Fe₂OCl₂ (space group Fddd, #70); PBE+U; volume 17.8 Å³ per atom
HfNbOsB (space group Amm2, #38); r2SCAN; volume 14.3 Å³ per atom
half-Heusler LiAlSi; r2SCAN; volume 17.3 Å³ per atom [experiment: volume 17.38 Å³/atom (diffraction)]
EuIn₂ (space group P3̄m1, #164); PBE; volume 28.4 Å³ per atom [experiment: EuIn2 (P63/mmc): volume 28.11 Å³/atom (diffraction)]
SrGe₂ (space group P6/mmm, #191); PBE; volume 26.3 Å³ per atom [experiment: SrGe2 (P-3m1): volume 25.11 Å³/atom (diffraction)]
NbO (space group P-62m); PBE; volume 11.9 Å³ per atom [experiment: NbO (Pm-3m): volume 12.44 Å³/atom (diffraction)]
RbCdBr₃ (space group Pnma, #62); HSEsol; volume 30.9 Å³ per atom
epsilon-Ag2V4O11 (space group C2/m); r2SCAN; volume 12.0 Å³ per atom [experiment: volume 12.13 Å³/atom (diffraction)]
TaTe₂ (space group P3̄m1, #164); r²SCAN+D4; volume 28.1 Å³ per atom [experiment: TaTe2 (C2/m): volume 26.32 Å³/atom (diffraction)]
CsFeMo2O8 (space group P-3m1); r²SCAN+U; volume 18.6 Å³ per atom
BaB₂O₄ (space group R3̄, #148); r2SCAN; volume 14.3 Å³ per atom [experiment: BaB2O4 (R3c): volume 13.85 Å³/atom (173 K, diffraction)]
α-Sr2CrO4 (space group I4/mmm); r²SCAN+rVV10; volume 12.7 Å³ per atom [experiment: Sr2CrO4 (Pna21): volume 14.80 Å³/atom (diffraction)]
Co₅Se₄I₂ (space group P4̄m2, #115); r²SCAN+rVV10; volume 23.1 Å³ per atom
LaCoAlCmO₆ (space group Pm, #6); r²SCAN+U; volume 10.8 Å³ per atom
Li₂CuN (space group P3̄m1, #164); r²SCAN+rVV10; volume 10.6 Å³ per atom
U₂OsSi (space group I4/mmm, #139), ISPIN = 1; r2SCAN; volume 17.1 Å³ per atom
Sc₃Ta₂N₄ (space group P3̄m1, #164); r2SCAN; volume 11.9 Å³ per atom
Tm₂AgGe₃ (space group P6/mmm, #191); r2SCAN; volume 20.4 Å³ per atom
YHfSbO6 (space group P-1); r2SCAN; volume 12.2 Å³ per atom
TcCo3P2 (space group Pmn21); r²SCAN+rVV10; volume 11.2 Å³ per atom
KEuCr₂O₆ (space group P4/mmm, #123); r2SCAN; volume 10.9 Å³ per atom
As₂O₃ (space group P1̄, #2); LDA; volume 16.0 Å³ per atom [experiment: As2O3 (P21/c): volume 15.41 Å³/atom (diffraction)]
AgGaSeS (space group P3₂, #145); PBE; volume 23.0 Å³ per atom
FeTi₂MoO₇ (space group P1̄, #2); r²SCAN+U; volume 10.9 Å³ per atom
SiIF₅ (space group Cm, #8); r²SCAN+D4; volume 19.1 Å³ per atom
Sc2AuSi2 (space group I4/mmm); PBE; volume 20.8 Å³ per atom
CuGaSi₂As₄ (space group Pmn2₁, #31), ISPIN = 1; r2SCAN; volume 21.0 Å³ per atom
AgBa2ScO4 (space group P4/mmm); r2SCAN; volume 17.9 Å³ per atom
AgInTe₂ (space group I4₁/amd, #141); r2SCAN; volume 27.3 Å³ per atom [experiment: AgInTe2 (I-42d): volume 33.02 Å³/atom (diffraction)]
BaMgSi (space group P63/mmc); r2SCAN; volume 30.6 Å³ per atom [experiment: BaMgSi (P4/nmm): volume 27.88 Å³/atom (diffraction)]
Cs5K2Pb8 (space group R-3m); r2SCAN; volume 47.2 Å³ per atom
Eu2RuRhSi2 (space group P-4m2); PBE; volume 20.8 Å³ per atom